As measured, PtAs2 (Pa-3) has a = 5.966 Å (pyrite). DFT-HSE06 predicts that sperrylite (PtAs<sub>2</sub>) has an a of 5.980 Å.
B3LYP gives BaGa<sub>2</sub>Si<sub>2</sub>O<sub>8</sub> in C2/c an a of 13.623 Å, a b-axis lattice constant of 13.381 Å, a unit-cell parameter c of 8.820 Å and a β angle of 100.75 degrees.
Measurements on Ag2CrO4 (Pnma) find a = 10.063, b = 7.029, c = 5.54 Å (diffraction, on the paper's own axes). RPBE predicts that Ag<sub>2</sub>CrO<sub>4</sub> in Pnma (remark: it relaxed far from the starting structure) has an a of 12.989 Å, a b-axis lattice constant of 7.194 Å and a unit-cell parameter c of 6.358 Å.
Measurements on Na2SiO3 (Cmc21) find a = 10.43, b = 6.02, c = 4.81 Å (diffraction, on the paper's own axes). DFT-HSE06 predicts that Na<sub>2</sub>SiO<sub>3</sub> in Cmc2<sub>1</sub> has an a of 10.543 Å, a b-axis lattice constant of 6.096 Å and a unit-cell parameter c of 4.821 Å.
Experiment gives La5Ge3 (P63/mcm) a = 8.958, c = 6.795 Å (Mn5Si3 type, x-ray diffraction). DFT-HSE06 gives La<sub>5</sub>Ge<sub>3</sub> in P6<sub>3</sub>/mcm an a of 9.038 Å and a unit-cell parameter c of 6.954 Å.
Experiment gives TlI (Pm-3m) a = 4.2 Å (cP2). HSEsol predicts that CsCl-type TlI has an a of 4.155 Å.
In experiments on CuGaO2 (R-3m), a = 2.977, c = 17.171 Å (delafossite). vdW-DF3-opt2 predicts that delafossite CuGaO<sub>2</sub> has an a of 2.993 Å and a unit-cell parameter c of 17.241 Å.
MS2 predicts that Pb<sub>3</sub>BiV<sub>3</sub>O<sub>12</sub> in Cc has an a of 10.769 Å, a b-axis lattice constant of 15.224 Å, a unit-cell parameter c of 9.320 Å and a β angle of 125.29 degrees.
Experimentally, Pb4V2O4(Se2O5)(SeO3)4 (Fdd2) has a = 12.215, b = 25.029 Å (single crystal, 296 K, single-crystal X-ray diffraction, on the paper's own axes). r²SCAN+rVV10 predicts that Pb<sub>4</sub>V<sub>2</sub>O<sub>4</sub>(Se<sub>2</sub>O<sub>5</sub>)(SeO<sub>3</sub>)<sub>4</sub> in Fdd2 has an a of 12.246 Å, a b-axis lattice constant of 24.546 Å and a unit-cell parameter c of 12.897 Å.
In experiments on As2S3 (P21/c), a = 4.263, b = 9.606, c = 12.184 Å (monoclinic alpha (orpiment), 300 K, P21/c setting, synchrotron powder XRD, on the paper's own axes). r²SCAN+D3 predicts that orpiment (As<sub>2</sub>S<sub>3</sub>) has an a of 4.292 Å, a b-axis lattice constant of 9.631 Å, a unit-cell parameter c of 12.181 Å and a β angle of 110.14 degrees.
revPBE+D3 gives L21 Ru<sub>2</sub>VGe an a of 5.931 Å.
In experiments on AgCd2GaS4 (Pmn21), a = 8.139, b = 6.939, c = 6.601 Å (on the paper's own axes). BEEF-vdW predicts that wurtz-stannite AgCd<sub>2</sub>GaS<sub>4</sub> has an a of 8.319 Å, a b-axis lattice constant of 7.036 Å and a unit-cell parameter c of 6.744 Å.